* tetragonal MgZnTe₂ (P-4m2), (001) plane strained biaxially by -2.25%: PBEsol mean atomic volume 29.9 Å³ per atom
* tetragonal Cd₂SnSiBi₄ (I-4): PBEsol formation energy from the elements 0.18 eV per atom
* ZrNbAs2 (P-6m2): r2SCAN electronic DOS in a window of about ±0.2 eV centered on the Fermi energy 0.512 states/eV per atom
* In5N2PAs2 (R3m): EV93 electronic DOS in a window of about ±0.2 eV centered on the Fermi energy 0.079 states/eV per atom
* SrCuAs (P63/mmc): optB88-vdW lowest q = 0 optical phonon frequency ν_opt (minus sign if imaginary) 94.55 cm-1
* tetragonal Mg₂SeTe (I-42d), P = 3 GPa: DD-RSH-CAM calculated E_g 3.94 eV
* Ti3HfAl2C2 (P3m1): PBEsol calculated E_g 0.00 eV
* rhombohedral Ca₂PtSe (R-3m): PBEsol formation energy from the elements -1.24 eV per atom
* B5P2As2Sb (R3m): LDA electron effective mass m* 0.30 m_e
* monoclinic Hf₂ZrSe₄S₂ (Cm): PBEsol mean atomic volume 23.8 Å³ per atom
* cubic W₃Ru (Fm-3m), same cell size and shape as Nb₃Ru: OFR2 electronic DOS in a window of about ±0.2 eV centered on the Fermi energy 1.186 states/eV per atom, mean magnitude of the group velocity on the Fermi surface 3.657 10⁵ m/s
* FrNa2AsS4 (I-42m), +1.5% biaxial strain in the (100) plane: r2SCAN (remark: without LO-TO splitting) maximum zone-center phonon frequency (no LO-TO splitting) 400 cm-1
* cubic Ar (Pm-3n): r2SCAN+D3(BJ) calculated lowest direct band-gap energy E_dir 9.322 eV; vs experimental value: Ar (Fm-3m): band gap = 14.2 eV (exciton series limit in absorption and reflection)
* tetragonal MgTl₂SiSe₄ (I-42m), (001) plane strained biaxially by +1%: PET-OMAD-S (machine-learned potential) mean atomic volume 26.0 Å³ per atom
* cubic PdAuIn₂ (Fm-3m): PBEsol lowest q = 0 optical phonon frequency ν_opt (minus sign if imaginary) 74.99 cm-1
* tetragonal LaMo₂Si₂C (P4/mmm), uniaxial strain ε = +0.8% along [110]: HSE06 electronic DOS in a window of about ±0.2 eV centered on the Fermi energy 0.331 states/eV per atom, E(ε) − E(0) 0.860 meV per atom, applied uniaxial stress (σ > 0 for tension) 2.071 GPa
* tetragonal Ir₅InAl₄ (P4/mmm): r2SCAN electronic DOS in a window of about ±0.2 eV centered on the Fermi energy 0.227 states/eV per atom
* Sc4PSb3 (Cmmm): MACE-MPA-0 (machine-learned potential) bulk modulus B_0 71 GPa
* η-Mn₃N₂ (I4/mmm): r2SCAN electronic DOS in a window of about ±0.4 eV centered on the Fermi energy 0.306 states/eV per atom, highest spin moment of any atom 3.538 μ_B; vs experimental value: ordered moment = 3.4 μB (for Mn, 11 K, neutron powder diffraction)
* Cd3HgSTe3 (P3m1), -1.5% uniaxial strain along [11-20]: SOGGA11-X calculated lowest direct band-gap energy E_dir 2.054 eV, E(ε) − E(0) 1.119 meV per atom, applied uniaxial stress (σ > 0 for tension) -0.707 GPa
* HfZrSe2Te2 (Cm), +3% biaxial strain in the (100) plane: r2SCAN+D3(BJ) lattice constant a 14.54 Å, unit-cell edge length b 3.991 Å, lattice constant c 6.910 Å, density 6.425 g/cc, mean nearest-neighbour (NN) spacing 2.763 Å, minimum first-shell distance around Zr 2.710 Å
* hexagonal AuLiIn₂O₄ (P-6m2), P = 4 GPa: r2SCAN lowest q = 0 optical phonon frequency ν_opt (minus sign if imaginary) -159.1 cm-1
* rhombohedral Cs₂AuBr (R3m): r2SCAN (remark: doubtful) harmonic mean of the directional hole effective masses 5.854 m_e
* tetragonal Ca₂HfSe₄ (I4/mmm): r2SCAN mean atomic volume 27.9 Å³ per atom
* cubic Nb₃W₅ (Im-3m): r2SCAN electronic DOS in a window of about ±0.2 eV centered on the Fermi energy 0.446 states/eV per atom, Voigt–Reuss–Hill shear modulus 102.1 GPa, Young's modulus E in the Hill approximation 271.3 GPa, elastic stiffness c11 435.0 GPa, elastic stiffness c12 176.8 GPa, elastic stiffness c44 87.28 GPa
* ε-Ag₃Sn (Pmmn), uniaxial strain ε = +0.75% along [010]: HSE06 mean atomic volume 19.1 Å³ per atom; vs experimental value: unstrained Ag3Sn (Pmmn): volume = 18.49 Å³/atom (diffraction)
* TaAl3 (P4/mmm): r2SCAN mean atomic volume 16.4 Å³ per atom; vs experimental value: TaAl3 (I4/mmm): volume = 15.75 Å³/atom (293 K, diffraction)
* trigonal Mg₂In₂S₃Te₂ (P-3m1): r2SCAN+D3(BJ) harmonic mean of the directional hole effective masses 0.299 m_e
* orthorhombic K₂NaI₃ (Immm): HSE06 mean atomic volume 41.7 Å³ per atom
* chalcopyrite CuGaTe2 (I-42d), +3% uniaxial strain along [110], other dimensions held: PBEsol (remark: without LO-TO splitting) maximum zone-center phonon frequency (no LO-TO splitting) 199 cm-1
* tetragonal VMn₂ (I4/mmm): optB88-vdW (remark: without LO-TO splitting) maximum zone-center phonon frequency (no LO-TO splitting) 334 cm-1
* LuScIn4S8 (C2/m), -3% biaxial strain in the (010) plane: r2SCAN longest S bond length in the first coordination shell 2.664 Å, ε_⊥ (normal to the (010) plane) 3.879 %